| compound | symmetry | case | measured | theory | remark | theoretical band-gap energy [eV] |
|---|---|---|---|---|---|---|
| orthorhombic silver aluminium sulfide | Amm2 | - | AgAlS2 (I-42d): band gap 3.13 eV (single crystal, room-temperature gap) | HSEsol | - | 0.7 |
| tetragonal ordered Cd0.4Zn0.6Se | I-4m2 | biaxially strained by +3.6% in the (001) plane | - | RS-DDH | - | 1.7 |
| XeF4 | I4/m | - | - | GW (G0W0 from PBEsol) | - | 7.4 |
| YCo2B2 | I4/mmm | - | - | PBEsol | - | 0.0 |
| tetragonal MnRh2In | P4/mmm | - | - | HSE06 | - | 0.0 |
| MgZn5SiO8 | Immm | - | - | WC | - | 1.6 |
| trigonal NaAlSe2 | P-3m1 | - | - | DD-r²SCANH | - | 3.2 |
| tetragonal CoRh6Ag | P4/mmm | - | - | HISS | not the ground state | 0.0 |